First-principles data

Formula & Symmetry & Method & ΔEf [eV atom⁻¹] & experiment \\
\hline
rhombohedral Bi2NiFeO6 & #146 & r2SCAN+U & -1.34 & - \\
tetragonal TaHgPbSb & #129 & DFT (r2SCAN) & -0.02 & - \\
LiF & Cmc21 & DFT (r2SCAN) & -3.13 & LiF (cubic, Fm-3m): formation enthalpy = -612.1 kJ/mol (298 K) \\
monoclinic ZnC2PH6F & #14 & r2SCAN+rVV10 & -0.51 & - \\
NaCa3SnSb & Pmn21 & DFT (r2SCAN) & -0.85 & - \\
tetragonal CsTlI2 & #123 & r2SCAN+rVV10 & -1.24 & - \\
hexagonal magnesium silicide & #189 & DFT (r2SCAN) & -0.11 & Mg2Si (Fm-3m): formation enthalpy = -67 kJ/mol \\
orthorhombic TlBeF3 & #36 & DFT (r2SCAN) & -2.91 & - \\
orthorhombic cesium peroxide & #71 & hybrid DFT (HSE06) & -0.97 & formation enthalpy = -120.5 kcal/mol \\
cubic CaZrHg6 & #225 & DFT-PBEsol & -0.31 & - \\
hexagonal scandium disilicide & #191 & DFT (r2SCAN) & -0.37 & - \\
Ti2InC MAX phase & - & DFT (r2SCAN) & -0.79 & - \\
hexagonal ScNbP2 & #194 & DFT (r2SCAN) & -1.30 & - \\
hexagonal sodium hexafluorophosphate & #182 & r2SCAN+rVV10 & -2.96 & - \\
hexagonal SrHgBi & #186 & hybrid DFT (HSE06) & -0.60 & - \\
BaPb2Br2F4 & I4/mmm & r2SCAN+rVV10 & -2.65 & - \\
rhombohedral YThSbP & #160 & DFT (r2SCAN) & -1.50 & - \\
LaThN2Br & C2/m & r2SCAN+rVV10 & -2.08 & - \\
cubic Y3PbN & #221 & DFT (r2SCAN) & -1.12 & - \\
orthorhombic CaCu2H5 & #65 & DFT (r2SCAN) & -0.18 & - \\
rhombohedral lithium hexafluorobismuthate & #148 & DFT (r2SCAN) & -2.34 & - \\
tetragonal Zr5Te2 & #139 & r2SCAN+D4 & -0.57 & - \\
cubic MgSc3O4 & #221 & DFT (r2SCAN) & -2.98 & - \\
rhombohedral gold cyanide & #160 & r2SCAN+D4 & 0.42 & - \\